Computed values

gamma-H2CdO2, under uniaxial strain of +1% in the [100] direction by HSE06@PBE → calculated E_gap 3.23 eV [measured: H2CdO2 (P-3m1): band gap = 4.45 eV (nanostructure, 40 nm, optical absorption)]
Si (elemental silicon), sheet by HSE03 → calculated E_gap 0.00 eV
Mo2WAl in P2/m, +1.6% biaxial strain parallel to (100), zero out-of-plane strain by r²SCAN → calculated E_gap 0.00 eV
ordered Sn0.5Si0.5O2 in Cmmm by LDA → calculated E_gap 2.08 eV
BaSrHfZrO6 in F-43m by HSEsol → calculated E_gap 4.93 eV
ordered Sn0.25Ge0.75Se in Pm, -3% (001) biaxial strain by PBE0 (remark: doubtful: the step to a band edge, which was taken from another method's bands, may not hold here) → calculated E_gap 1.12 eV
ZrSi5N8 in Pm by LAK → calculated E_gap 3.28 eV
Ge2NF in Aem2, 4.5 GPa by GLLB-SC → calculated E_gap 0.91 eV
K6NBr3 in Fm-3m by PBEsol+D3 → calculated E_gap 0.00 eV
InSc2YN4 in P2/m, under uniaxial strain of +1% in the [001] direction by HSE06 → calculated E_gap 1.88 eV
AlGa2N3 in I-4m2 by GW (G₀W₀@PBE) → calculated E_gap 3.57 eV [measured: AlGa2N3 (alloy, P63mc): band gap = 4.09 eV (film, photoluminescence peak)]
Hf2BiKO6 in Amm2, 8 GPa by PBE0@PBE → calculated E_gap 6.07 eV
GaAl3As4 in Amm2, +3% uniaxial strain along [100] by HSE06@PBE → calculated E_gap 1.61 eV [measured: unstrained Ga0.25Al0.75As (alloy, F-43m): band gap = 2.0 eV (300 K, indirect, Schottky barrier photoresponse)]
B2NP in P-6m2 by HSE06@PBE → calculated E_gap 0.67 eV
TiZrHf2O8 in I-42m by WC → calculated E_gap 3.31 eV
Si2As3PO14 in P1 by HSE06+D3(BJ) → calculated E_gap 4.67 eV